DFT results

When L12 MnNi3 (Pm-3m) (+2% uniaxial strain along [110]) is calculated with MVS, the density of electronic states g(E) within roughly 0.2 eV on either side of the Fermi level is 0.731 states/eV per atom, the Fermi-surface average of vF is 3.488 10⁵ m/s, the spin polarisation in the vicinity of the Fermi level is -57.88 % and the maximum site-projected spin moment is 3.569 μB. In the lab, unstrained MnNi3 (Pm-3m) shows an ordered moment of 3.2 μB (for Mn, ordered alloy).
We ran GGA-PBEsol on Cl6Li2RbY (R-3) (at 6 GPa) (remark: without LO-TO splitting) and found that its ω_max(Γ) is 381 cm^-1.
We ran LAK on CuMoTi (P4/nmm) and found that its density of electronic states g(E) within roughly 0.2 eV on either side of the Fermi level is 0.469 states/eV per atom.
When GeN4SnZn2 (I-4) is calculated with mBJ, the calculated E_gap is 1.93 eV.
When AlH2K (Cmcm) is calculated with PET-OMat-S (machine-learned potential), the bulk modulus B is 18 GPa.
When CsYHgF6 (P312) (+1% uniaxial strain along [0001]) is calculated with HSE12+SOC, the calculated E_gap is 5.91 eV.
We ran GGA-PBEsol on AgLiS (Cmme) and found that its wavenumber of the lowest-lying optical phonon at the Brillouin zone centre (negative if imaginary) is 45.38 cm^-1, its average electronic part of the relative permittivity is 5.968 and its long-wavelength index of refraction (isotropic average) is 2.443.
We ran r²SCAN on CSiSn2 (Cm) and found that its mean atomic volume is 21.5 A^3/atom.
We ran r²SCAN on A15 GeV3 (uniaxial strain ∥ [001]: -1.5%) and found that its mean atomic volume is 13.2 A^3/atom. In the lab, unstrained GeV3 (Pm-3n) shows a volume of 13.48 Å³/atom (diffraction).
We ran PET-OMat-S (machine-learned potential) on Na2Al2SeS3 (P1) and found that its shear sound speed (polycrystalline) is 2.139 km s⁻¹ and its elastic Debye temperature θD is 243.7 K.
We ran HSE on ordered YIn0.5Al0.5 (Amm2) and found that its calculated E_gap is 0.00 eV.
When AgPd (P3m1) is calculated with DFT-LDA, the density of electronic states g(E) within roughly 0.2 eV on either side of the Fermi level is 0.721 states/eV per atom and the Fermi-surface average of vF is 4.432 10⁵ m/s.
We ran HSE on Ge2Nb (I4/mmm) and found that its wavenumber of the lowest-lying optical phonon at the Brillouin zone centre (negative if imaginary) is 156.2 cm^-1.
We ran LDA+U on BaCoO6Si (P312) (remark: not the ground state) and found that its maximum site-projected spin moment is 1.690 μB.
When CsGeSbI6 (P312) (on the lattice of TlGeSbI6) is calculated with HSE, the calculated E_gap is 2.78 eV.
When Al4FePd3 (P4/mmm) is calculated with SevenNet-0 (machine-learned potential) (remark: without LO-TO splitting), the ω_max(Γ) is 336 cm^-1.
We ran rVV10 on Hf4S2Se5Te (P3m1) and found that its wavenumber of the lowest-lying optical phonon at the Brillouin zone centre (negative if imaginary) is 14.46 cm^-1.
We ran r²SCAN on GeHf2O8Ti (C222) and found that its calculated E_gap is 3.25 eV.
When CdHgSb4Sn2 (I-4) is calculated with HSE, the E_form is -0.06 eV atom⁻¹.
We ran PET-MAD-S 1.6+D3(BJ) (machine-learned potential) on MgSe (R3m) (+0.8% uniaxial strain along [1-100]) and found that its energy relative to the unstrained structure is 0.219 meV atom⁻¹ and its applied uniaxial stress (σ > 0 for tension) is 0.365 GPa.
When Fe3Pt6ScZr2 (C2/m) is calculated with PET-OMat-S (machine-learned potential), the arithmetic mean of the Voigt and Reuss shear moduli is 81.79 GPa, the Young's modulus (Voigt–Reuss–Hill average) is 207.5 GPa, the highest Gamma-point phonon wavenumber of the calculated cell is 256.8 cm^-1, the alloy formation enthalpy from the P4/mmm parent compounds ScFePt2 and ZrFePt2 is -0.549 meV atom⁻¹, the Poisson's ratio (Hill) is 0.268 and the longitudinal sound speed in the polycrystalline material is 4.311 km s⁻¹.
We ran GGA-PBEsol on BaO4Y2 (Fd-3m) and found that its calculated E_gap is 3.34 eV.
We ran HSE06+BSE on Bi2O6Sr (P-31m) (at 6 GPa) and found that its binding energy of the first direct exciton is 0.497 eV and its n at 589 nm including e–h interaction is 2.267.
When MgVI4 (R-3m) is calculated with rVV10, the wavenumber of the lowest-lying optical phonon at the Brillouin zone centre (negative if imaginary) is 19.20 cm^-1.
When C6GeSi5 (Pmm2) is calculated with r²SCAN, the bulk modulus B is 221 GPa.
When VCu2Zn (P4/mmm) is calculated with GGA-PBEsol (remark: without LO-TO splitting), the ω_max(Γ) is 261 cm^-1.
We ran PET-OMAD-S (machine-learned potential) on As2MoTa (Imm2) ((100)-plane biaxial strain: +1%) and found that its energy relative to the unstrained structure is 2.537 meV atom⁻¹ and its half-trace of the in-plane stress tensor (compression negative) is 2.357 GPa.
When Cs2CuF6K double perovskite is calculated with HSE12, the calculated E_gap is 5.09 eV.
When SnGe7C2 (I-4m2) is calculated with GFN1-xTB (tight binding) (remark: without LO-TO splitting), the ω_max(Γ) is 435 cm^-1.
We ran r²SCAN on AgAu3Pd6Sn2 (Cm) and found that its average distance between Ag and its 12 nearest neighbours is 2.871 Å and its average distance between Au and its 12 nearest neighbours is 2.873 Å.
When hexagonal GePd2 (P-62m) (under biaxial strain of +3% in the (0001) plane, other dimensions fixed) is calculated with HISS, the calculated E_gap is 0.00 eV.
When ClLa2N (R-3m) is calculated with AM05, the mean atomic volume is 21.2 A^3/atom.